Ba2CuGe2O7 (P-421m): theory against experiment

### Lattice constant c
| source | value | notes |
|---|---|---|
| experiment | 5.445 Å | tetragonal, non-centrosymmetric, X-ray diffraction |
| experiment | 5.449 Å | polycrystal, 295 K, X-ray diffraction |
| r²SCAN | 5.415 Å | calculated |
| HSE | 5.454 Å | calculated |

### Lattice constant a
| source | value | notes |
|---|---|---|
| experiment | 8.466 Å | tetragonal, non-centrosymmetric, X-ray diffraction |
| r²SCAN | 8.521 Å | calculated |
| HSE | 8.499 Å | calculated |

### Highest zone-center phonon (calculated without LO-TO splitting)
| source | value | notes |
|---|---|---|
| experiment | 838 cm⁻¹ | single crystal, 300 K, polarized infrared reflectivity |
| experiment | 844 cm⁻¹ | single crystal, 7 K, polarized infrared reflectivity |
| r²SCAN | 821 cm⁻¹ | calculated |
| r²SCAN+U | 827 cm⁻¹ | calculated |